Simulation summary

MnNiF4 (manganese nickel fluoride) (Cmmm, orthorhombic) ((100) plane strained biaxially by +1.5%) was studied in DFT (PBEsol), where its average volume per atom equals 12.0 Å³ per atom. Co2Ni2GeSi3 (Pm, monoclinic) was studied in vdW-DF, where its average volume per atom equals 13.1 Å³ per atom. Within PET-OMAD-S (machine-learned potential), α-lithium metaborate (at 2 GPa) is found to have an average volume per atom of 8.7 Å³ per atom. In the lab, LiBO2 (P21/c) at ambient pressure shows a volume of 9.26 Å³/atom (diffraction). Within PBE+U, Li6FeB4O10 (P-1, triclinic) is found to have an average volume per atom of 9.8 Å³ per atom. FeCo3Si4 (iron cobalt silicide) (R3, rhombohedral) was studied in SevenNet-l3i5 (machine-learned potential), where its average volume per atom equals 10.9 Å³ per atom. CdI2-type tin diselenide (-2.25% strain applied along the [0001] axis) was studied in DFT-LDA, where its average volume per atom equals 24.1 Å³ per atom. Experiment gives unstrained SnSe2 (P-3m1) a volume of 25.73 Å³/atom (diffraction). Cu3O4 (Fd-3m) was studied in PET-OMat-S (machine-learned potential), where its average volume per atom equals 10.3 Å³ per atom. Within DFT (PBE), zinc-blende GaSb (F-43m) is found to have an average volume per atom of 30.0 Å³ per atom. YScSi2O7 (C2/m, monoclinic) (ordered C2 structure with 67% unlike-atom pairs) was studied in MACE-MPA-0 (machine-learned potential), where its average volume per atom equals 12.6 Å³ per atom. TaWS4 (tantalum tungsten sulfide) (P-6m2, hexagonal) ((0001) plane strained biaxially by +1%) was studied in PBE+D3(BJ), where its average volume per atom equals 18.4 Å³ per atom. Within DFT (PBEsol), CSi5 (P3m1, trigonal) is found to have an average volume per atom of 16.6 Å³ per atom. Within DFT-LDA, NaCl-type strontium telluride (+2.4% strain applied along the [001] axis) is found to have an average volume per atom of 35.4 Å³ per atom.